First-principles data

According to r2SCAN, MgSnP2 [I-42d] has a density of 3.40 g/cm3, an E_compound − E_competing phases of -10 meV/atom and an E_coh of 3.35 eV/atom. At the PBEsol level, Ti3Al [P63/mmc] shows a ρ_ph(300 K) along the most conductive axis of 29.59 μΩ cm, a resistivity anisotropy ρ_max/ρ_min of 3.06, a phonon-limited electrical resistivity at 77 K from the Ziman formula of 6.02 μΩ cm, a phonon-limited (1/ρ)(dρ/dT) at T = 300 K of 0.383 % per K, a Drude relaxation time at 300 K of 20.9 fs and a Drude plasma frequency ω_p from PBEsol of 2.09 eV. According to r2SCAN, Sc₈CN₃ [R-3m, rhombohedral] has a lowest principal value of ρ_e-ph at 300 K from r2SCAN with any correction for spin-orbit interaction of 19.62 μΩ cm. According to r²SCAN with the coupling to phonons, Ba₄CaMg₃ [Pmmm, orthorhombic] has a linear specific heat coefficient γ_el (r2SCAN, incl. any SOC correction) of 24.16 mJ/(mol K²). At the PBEsol level, MnP-type molybdenum monoarsenide shows an enthalpy of formation of -0.3 eV/atom. According to r2SCAN, LaAu₂Al₃ [C2/m, monoclinic] has an enthalpy of formation of -0.7 eV/atom. At the r2SCAN level, AgMgInSe₃ [Cm, monoclinic] shows a density of 4.87 g/cm3, an E_compound − E_competing phases of 19 meV/atom and an E_coh of 3.26 eV/atom. At the r²SCAN+U level, Mg₈V₅O₁₆ [P-1, triclinic] shows a net spin moment of 0.0 Bohr magnetons per atom. According to Boltzmann equation in r²SCAN, Ba₂Y₂Zn₈O₁₃ [P1, triclinic] has a wave-like tunneling fraction of the lattice thermal conductivity at 300 K from the Boltzmann transport equation with r2SCAN of 28.38 %, a ratio of maximum to minimum directional lattice thermal conductivity at 300 K from the Boltzmann transport equation with the r2SCAN functional of 1.37, a minimum principal component of κ_ph(300 K) from the BTE at the r²SCAN level of 1.36 W/(m·K), a mean phonon Γ/ω at 300 K (r2SCAN BTE) of 3.74 % and a lattice thermal conductivity (κ_xx + κ_yy + κ_zz)/3 at 300 K in r2SCAN of 1.63 W/(m·K). According to r2SCAN, the (210) surface of spinel ZnIn2O4 [Fd-3m] has a γ_surf of 1.3 J/m². According to r2SCAN, Cd₆RhO₈ [Fm-3m, cubic] (remark: without scattering by electrons or spins) has an a-axis lattice thermal conductivity at 300 K (r2SCAN, phonon BTE) of 4.64 W/(m·K), a phonon thermal conductivity along b at 300 K from r²SCAN Boltzmann transport calculations of 4.64 W/(m·K), a lattice thermal conductivity along the c axis at 300 K (BTE, r2SCAN) of 4.64 W/(m·K), an average lattice thermal conductivity κ_L at 300 K without isotope scattering (Boltzmann transport equation, r2SCAN) of 4.70 W/(m·K) and a largest eigenvalue of κ_lat (r2SCAN, phonon BTE, T = 300 K) of 4.64 W/(m·K). According to HSE06, Ag₂SnTeSe₂ [Cmc2₁, orthorhombic] has a theoretical E_g^dir of 0.75 eV. According to r2SCAN, the α-sodium monouranate (100) surface has a γ_surf of 0.6 J/m². According to Meep, on r²SCAN with the gap of HSE06, BaAu₂O₄ [I4₁/a, tetragonal] has an efficiency of one zone of a flat lens at a wavelength of 532 nm of 53.1 %. At the HSE06 level, LiCuO [I4/mmm, tetragonal] shows a V/N of 11 Å3/atom. When it is measured, the volume is 11.50 Å³/atom (diffraction). At the r2SCAN level, HoPd₅As [P4/mmm, tetragonal] shows a V/N of 17 Å3/atom.